- YGaV₂O₈ (yttrium gallium vanadium oxide) (I4̄, No. 82): DFT-PBEsol mean atomic volume 10.7 Å3/atom
- t-HfO₂: DFT-PBEsol mean atomic volume 10.8 Å3/atom; vs measured: HfO2 (P21/c): volume = 11.53 Å³/atom (diffraction)
- RhNiCu6 (P4/mmm): GAM mean atomic volume 12.6 Å3/atom
- Sn₂PbSi (tin lead silicide) (I4̄2d, No. 122): DFT-HSE06 mean atomic volume 32.0 Å3/atom
- Hf₂PdSb₃ (hafnium palladium antimonide) (P4̄m2, No. 115): vdW-DF2 mean atomic volume 24.5 Å3/atom
- TaZr₂MoP₄ (tantalum zirconium molybdenum phosphide) (Pmm2, No. 25): DFT-PBEsol mean atomic volume 16.4 Å3/atom
- Zr₂CaTeO₈ (Cmmm, No. 65), -3% equibiaxial strain in (001): DFT-r2SCAN mean atomic volume 12.3 Å3/atom
- ordered BCl₁.₅I₁.₅ (P6̄, No. 174), at p = 0.5 GPa: optPBE-vdW mean atomic volume 33.7 Å3/atom
- CuPdSbO (P4/nmm, No. 129): DFT-r2SCAN mean atomic volume 18.2 Å3/atom
- Ti₃HfS₃Se₅ (P3m1, No. 156): r2SCAN+D3(BJ) mean atomic volume 21.7 Å3/atom
- Pt₄AlGa₃Ge₄ (platinum aluminum gallium germanide) (P4̄3m, No. 215): AM05 mean atomic volume 17.5 Å3/atom
- Zr2MoS6 (C2/m): DFT (LDA) (remark: doubtful) mean atomic volume 18.9 Å3/atom
- InBa₂PO₆ (Fm3̄m, No. 225), +0.75% equibiaxial strain in (001): DFT-r2SCAN mean atomic volume 12.5 Å3/atom
- CuAl3 (P4/nmm): DFT-r2SCAN mean atomic volume 14.6 Å3/atom
- In₃BN₄ (P4̄3m, No. 215): HISS mean atomic volume 12.1 Å3/atom
- hexagonal-diamond Ge (P63/mmc), +1.6% biaxial strain in the (0001) plane: DFT-r2SCAN mean atomic volume 23.4 Å3/atom; vs measured: unstrained Ge (Fd-3m): volume = 22.64 Å³/atom (298 K, diffraction)